We ran GFN1-xTB (tight binding) on WSSe in Cm (remark: doubtful: it relaxed to a cell whose proportions differ from the given one's by over 8%) and found that its atomic volume is 17.7 Å^3/atom.
When ordered Rb0.25Li0.75InH in Pm is calculated with GGA-PBEsol, the atomic volume is 23.1 Å^3/atom.
When AlAu2Zr in P6_3/mmc is calculated with MACE-MPA-0 (machine-learned potential), the atomic volume is 18.7 Å^3/atom.
We ran r²SCAN on kyanite (Al2SiO5) (biaxially strained by -2.4% in the (100) plane) and found that its atomic volume is 8.8 Å^3/atom. As measured, unstrained Al2SiO5 (P-1) has a volume of 9.19 Å³/atom (diffraction).
When Cr3Cu2SbS8 in R-3m is calculated with GGA-PBEsol, the atomic volume is 17.3 Å^3/atom.
We ran GGA-PBEsol on B7NP6 in I-4m2 (biaxially strained by -1.5% in the (001) plane) and found that its atomic volume is 10.5 Å^3/atom.
When SiO2 in P2_12_12_1 (biaxially strained by -0.5% in the (001) plane) is calculated with GGA-PBEsol, the atomic volume is 14.8 Å^3/atom. Measurements on unstrained SiO2 (P212121) find a volume of 15.57 Å³/atom (diffraction).
When Ir2W in C2/m is calculated with DFT-LDA, the atomic volume is 14.3 Å^3/atom.
When Mn4ScLuC4 in F222 (biaxially strained by +2.4% in the (001) plane) is calculated with PET-MAD-S 1.6 (machine-learned potential), the atomic volume is 11.0 Å^3/atom.
When ordered Hg0.4Mg0.6Se0.6Te0.4 in Cm is calculated with r²SCAN, the atomic volume is 30.1 Å^3/atom.
We ran r²SCAN on MoMgN2 in P6_3/mmc and found that its atomic volume is 9.6 Å^3/atom. Measurements on MoMgN2 (P63/mmc) find a volume of 9.68 Å³/atom (298 K, diffraction).
When Mg2Ca3Ge4 in C2/m is calculated with SevenNet-0 (machine-learned potential), the atomic volume is 23.7 Å^3/atom.
We ran optB88-vdW on 2H-NbS2 in P63/mmc (-1% uniaxial strain along [11-20]) and found that its atomic volume is 19.3 Å^3/atom.
We ran r2SCAN+rVV10 on AlAgMo2O8 in P-3m1 and found that its atomic volume is 13.8 Å^3/atom.
We ran PET-MAD-S 1.6 (machine-learned potential) on Cu2PbSe2Te in Imm2 and found that its atomic volume is 26.0 Å^3/atom.
When Au6PNbS8 in P-4m2 is calculated with SevenNet-l3i5 (machine-learned potential), the atomic volume is 30.0 Å^3/atom.
We ran r²SCAN on Ir2BaB2 in I4/mmm and found that its atomic volume is 17.8 Å^3/atom.
We ran LDA+U on NiSeTe in P2_13 (at 5 GPa) and found that its atomic volume is 16.9 Å^3/atom.
We ran DFT-LDA on Ti2CSn MAX phase and found that its atomic volume is 14.1 Å^3/atom.
When Ga4Al3N2As5 in R3m is calculated with r²SCAN, the atomic volume is 19.2 Å^3/atom.
We ran MACE-MPA-0 (machine-learned potential) on NbZrC2 in P4/mmm and found that its atomic volume is 12.2 Å^3/atom.
When IrCs4S4 in C2/m ([100] axis strained uniaxially by +3%) is calculated with GGA-PBEsol (remark: not the ground state), the atomic volume is 34.2 Å^3/atom.
When LaCu2Ga2 in P4/nmm is calculated with GGA-PBEsol, the atomic volume is 17.8 Å^3/atom.
We ran GGA-PBEsol on Mg2VO3 in Immm and found that its atomic volume is 9.3 Å^3/atom.
When Ta2MgB6 in P6/mmm is calculated with GAM, the atomic volume is 8.7 Å^3/atom.
When Cu3Co2Ta3 in P-62m is calculated with r²SCAN, the atomic volume is 14.0 Å^3/atom.
We ran r²SCAN on Na6CdSn2 in C2/m (at 6 GPa) and found that its atomic volume is 23.2 Å^3/atom.
We ran vdW-DF-C09 on SbAlBr6 in C2/m and found that its atomic volume is 32.4 Å^3/atom.
We ran HSE12s on cubic perovskite CuLaO3 (at 4 GPa) and found that its atomic volume is 10.9 Å^3/atom. In the lab, CuLaO3 (P4/mmm) at ambient pressure shows a volume of 11.59 Å³/atom (diffraction).
We ran GGA-PBEsol on ordered Pd4Ga3Sn0.5Ge0.5 in R3 (biaxially strained by -0.5% in the (0001) plane) and found that its atomic volume is 15.0 Å^3/atom.
When NiPS3 in C2/m (+3% uniaxial strain along [100]) is calculated with r2SCAN+rVV10, the atomic volume is 18.8 Å^3/atom.
When ScB3N4 in Amm2 (Imm2 site ordering) is calculated with PET-OMat-S (machine-learned potential), the atomic volume is 8.2 Å^3/atom.